DFT results

Calculations on B3NO6 (space group P1) with HSE06 yield a calculated least direct gap of 2.94 eV. Calculations on W2BeCN2 (space group R3m, no. 160) with r2SCAN yield a density of 12.30 g/cm³ and a cohesive energy of 6.70 eV/atom. With r2SCAN, we obtain for the (001) surface of CsK2LiGe3Si (space group Pnma) an ionization energy of 2.31 eV. Calculations on RuInSrO5 (space group C2/c, no. 15) with r2SCAN yield a formation energy of -1.89 eV/atom. Calculations on Pt2IrMn2Li (space group P4/mmm, no. 123) with r2SCAN yield a density of 13.77 g/cm³, an energy above competing phases of 203 meV/atom, a cohesive energy of 4.84 eV/atom and a states at Fermi level of 0.43 per eV per atom. Calculations on Zn2La2BN3 (space group Pc, no. 7) with r2SCAN yield a calculated band gap of 0.00 eV. With PBEsol+DMFT at 600 K with a fixed double counting, paramagnetic, we obtain for Al2Mn3VC2 (space group P6_3/mmc, no. 194) (double counting: fixed, bands: pbesol, kelvin: 600) a paramagnet's gap by DMFT of 0.0 eV, a mass enhancement by DMFT of 3.13, an electronic heat capacity coefficient γ by DMFT, per formula unit of 63.6 mJ/(mol K²), a paramagnet's largest lasting local moment along one axis by DMFT of 1.39 μB and a largest instantaneous local moment along one axis by DMFT of 2.36 μB. In the lab, BeNa2O2 (P21) shows a volume of 11.89 Å³/atom (diffraction). Calculations on BeNa2O2 (space group Ibam, no. 72) with r2SCAN yield a volume of 10.1 Å³/atom.